Simulation summary

- As1 Ge1 S2 Sc4 [#10]: r2SCAN DOS at E<sub>F</sub> 0.23 per eV per atom
- Au4 Ba5 Zn1 [#123]: r2SCAN mean atomic volume 32.1 Å^3/atom
- Cu2 Mg3 Y2 [#12]: r2SCAN B<sub>0</sub> 56 GPa
- Ba1 Pt1 S2 [#63]: r2SCAN+rVV10 B/G 2.85, longitudinal elastic wave velocity (v<sub>l</sub>) 3.28 km s⁻¹, transverse elastic wave velocity v<sub>t</sub> 1.60 km s⁻¹, Debye velocity 1.80 km s⁻¹, Debye temperature 182 K, κ<sub>min</sub> 0.42 W/m·K
- C20H17N3O3 [P1]: r2SCAN+rVV10 shifted to the HSE06 gap refractive index at 589 nm in a direction 49° from the a axis 1.68, principal refractive index at 589 nm (axis inclined 30° to c) 1.90, refractive index at 589 nm in a direction 41° from the a axis 1.96
- TlAgPbCl4 [P21/m]: r2SCAN+rVV10 energy above hull (E<sub>hull</sub>) 71 meV per atom, atomization energy per atom 3.09 eV/atom, ρ 5.78 g cm⁻³, E<sub>form</sub> (SOC) -1.034 eV/atom
- La2 O6 Sc1 Tl1 [#14]: r2SCAN energy separation between the two highest valence bands 0.00 eV
- C<sub>16</sub>H<sub>8</sub>N<sub>2</sub> [#2]: r2SCAN+rVV10 mean atomic volume 10.0 Å^3/atom; vs experiment: volume 10.38 Å³/atom (103 K, diffraction)
- Ca2 Ga6 In1 [#164]: r2SCAN mean net atomic charge of Ca from Bader analysis 1.36 e, mean net atomic charge of In from Bader analysis -0.16 e, mean net atomic charge of Ga from Bader analysis -0.43 e
- Ca3Ti2O7 [Cmcm]: r2SCAN m<sub>e</sub>*[001] 0.49 m_e, effective mass of electrons along the crystallographic b axis 0.57 m_e
- Ag1 Cl6 Sn2 Tl1 [#1]: r2SCAN+rVV10 electron band mass 0.90 m_e
- Ca3 H2 In1 [#63]: r2SCAN product of resistivity and electron mean free path along the least favourable axis 78.5 ×10⁻¹⁶ Ω m², spin polarization of the current -82 %